Calculated properties

cubic calcium difluoride (Fm-3m) | PBEsol | volume 13.3 Å³ per atom; vs lab value: volume = 13.58 Å³/atom (diffraction)